Calculated properties

rhombohedral CsRuO3 in R-3m by DFT-r2SCAN → heat of formation -1.35 eV per atom
UAs in Fm-3m by DFT (LDA) → heat of formation -0.50 eV per atom; vs lab value: formation enthalpy -234.3 kJ/mol (298.15 K, National Bureau of Standards selected thermochemical value)